Computed values

Formula & Space group & Functional & Result & observed \\
\hline
YSc3Sb4 & Pm-3m, no. 221 & PBEsol & density 5.753 g/cm³; mean distance to the nearest neighbour 2.949 Å; lattice constant a 5.898 Å; mean distance from Y to its 6 nearest neighbours 2.949 Å; mean distance from Sc to its 6 nearest neighbours 2.949 Å & - \\
HfBr2 & Fm-3m, no. 225 & PBEsol & density 8.092 g/cm³; mean distance to the nearest neighbour 2.825 Å; lattice constant a 6.524 Å; mean distance from the Br site to its 6 nearest neighbours 2.971 Å & - \\
ordered InSb0.75P0.25 & P-43m, no. 215 & PBEsol & density 5.520 g/cm³; mean distance to the nearest neighbour 2.683 Å; lattice constant a 6.361 Å; mean distance from P to its 4 nearest neighbours 2.609 Å; mean distance from Sb to its 4 nearest neighbours 2.806 Å & - \\
Nb3In & Fm-3m, no. 225 & PBEsol & density 8.953 g/cm³; mean distance to the nearest neighbour 2.873 Å; lattice constant a 6.634 Å; mean distance from Nb to its 8 nearest neighbours 2.873 Å; mean distance from In to its 8 nearest neighbours 2.873 Å & - \\
InOF & R-3m, no. 166 & PBEsol & density 6.992 g/cm³; mean distance to the nearest neighbour 2.215 Å; lattice constant a 3.654 Å; lattice constant c 18.46 Å; mean distance from the In site to its 8 nearest neighbours 2.272 Å & InOF (Fddd): density 6.6 g/cm³ \\
NbCu3 & Pm-3m, no. 221 & PBEsol & density 8.776 g/cm³; mean distance to the nearest neighbour 2.667 Å; lattice constant a 3.772 Å; mean distance from the Cu site to its 12 nearest neighbours 2.667 Å & - \\
Al2AsN & P-4m2, no. 115 & PBEsol & density 3.804 g/cm³; mean distance to the nearest neighbour 2.082 Å; mean distance from As to its 4 nearest neighbours 2.383 Å; mean distance from N to its 4 nearest neighbours 1.981 Å & - \\
CdZn2Te3 & I-4m2 & PBEsol & density 5.787 g/cm³; mean distance to the nearest neighbour 2.664 Å; lattice constant a 4.380 Å; lattice constant c 18.72 Å; mean distance from the Cd site to its 4 nearest neighbours 2.790 Å & - \\
ordered Mg0.5Cd0.5S & P3m1, no. 156 & PBEsol & density 3.523 g/cm³; mean distance to the nearest neighbour 2.469 Å; lattice constant a 4.076 Å; lattice constant c 6.578 Å; mean distance from the S site to its 4 nearest neighbours 2.487 Å & - \\
In2AlSb3 & Imm2, no. 44 & PBEsol & density 5.261 g/cm³; mean distance to the nearest neighbour 2.720 Å; lattice constant a 4.529 Å; lattice constant b 13.56 Å; lattice constant c 6.391 Å; mean distance from the Sb site to its 4 nearest neighbours 2.771 Å & - \\
ordered Ba0.75Sr0.25 & Fm-3m, no. 225 & PBEsol & density 3.683 g/cm³; mean distance to the nearest neighbour 4.182 Å; lattice constant a 9.659 Å; mean distance from Ba to its 8 nearest neighbours 4.182 Å; mean distance from Sr to its 8 nearest neighbours 4.182 Å & - \\
WP & P-6m2, no. 187 & PBEsol & density 12.49 g/cm³; mean distance to the nearest neighbour 2.448 Å; lattice constant a 3.212 Å; lattice constant c 3.195 Å; mean distance from the W site to its 6 nearest neighbours 2.448 Å & WP (MnP type, Pnma): density 12.06 g/cm³ (direct density measurement) \\
Ca2Si & Fm-3m, no. 225 & PBEsol & density 2.011 g/cm³; mean distance to the nearest neighbour 3.073 Å; lattice constant a 7.097 Å; mean distance from the Ca site to its 4 nearest neighbours 3.073 Å & Ca2Si (Pnma): density 2.12 g/cm³ (X-ray) \\
SiTiN2 & R-3m & r²SCAN & density 5.048 g/cm³; mean distance to the nearest neighbour 1.979 Å; lattice constant a 2.763 Å; lattice constant c 15.52 Å; mean distance from the Si site to its 6 nearest neighbours 1.893 Å & - \\
TiTaCN & P4/mmm, no. 123 & PBEsol & density 10.38 g/cm³; mean distance to the nearest neighbour 2.164 Å; lattice constant a 3.060 Å; lattice constant c 4.352 Å; mean distance from the Ta site to its 6 nearest neighbours 2.168 Å & - \\
ordered Zr0.5Ti0.5C & P4/mmm, no. 123 & PBEsol & density 5.923 g/cm³; mean distance to the nearest neighbour 2.246 Å; mean distance from Zr to its 6 nearest neighbours 2.253 Å; mean distance from Ti to its 6 nearest neighbours 2.253 Å & - \\
ordered Zn0.75Hg0.25S & P-43m, no. 215 & PBEsol & density 5.273 g/cm³; mean distance to the nearest neighbour 2.357 Å; lattice constant a 5.488 Å; mean distance from Zn to its 4 nearest neighbours 2.335 Å; mean distance from Hg to its 4 nearest neighbours 2.512 Å & - \\
Pb3GeO8 & Immm, no. 71 & PBEsol & density 8.786 g/cm³; mean distance to the nearest neighbour 2.010 Å; lattice constant a 6.554 Å; lattice constant b 6.885 Å; lattice constant c 6.887 Å; mean distance from Pb to its 6 nearest neighbours 2.169 Å & - \\
CdMg2N2 & P-3m1, no. 164 & r²SCAN & density 4.973 g/cm³; mean distance to the nearest neighbour 2.180 Å; lattice constant a 3.515 Å; lattice constant c 5.901 Å; mean distance from the Cd site to its 6 nearest neighbours 2.583 Å & - \\
scheelite-type BaWO4 & I41/a, no. 88 & PBEsol & density 6.481 g/cm³; mean distance to the nearest neighbour 1.948 Å; lattice constant a 5.614 Å; lattice constant c 12.53 Å; mean distance from the Ba site to its 8 nearest neighbours 2.732 Å & density 6.4 g/cm³ (tetragonal), a = 5.64, c = 12.689 Å (tetragonal) \\
CaZnO2 & I41/amd, no. 141 & r²SCAN & density 4.794 g/cm³; mean distance to the nearest neighbour 2.080 Å; lattice constant a 4.690 Å; lattice constant c 8.656 Å; mean distance from the Ca site to its 6 nearest neighbours 2.345 Å & - \\
YP & Fm-3m, no. 225 & PBEsol & density 4.527 g/cm³; mean distance to the nearest neighbour 2.801 Å; lattice constant a 5.603 Å; mean distance from the P site to its 6 nearest neighbours 2.801 Å & density 4.388 g/cm³ (X-ray), a = 5.662 Å (diffraction) \\
WCo2Ag & P4/mmm & PBEsol & density 13.28 g/cm³; mean distance to the nearest neighbour 2.567 Å; lattice constant a 3.958 Å; lattice constant c 3.270 Å; mean distance from the W site to its 12 nearest neighbours 2.644 Å & - \\
TiAgNiAl & P4mm & PBEsol & density 7.019 g/cm³; mean distance to the nearest neighbour 2.564 Å; lattice constant a 2.866 Å; lattice constant c 6.954 Å; mean distance from the Ag site to its 14 nearest neighbours 2.935 Å & - \\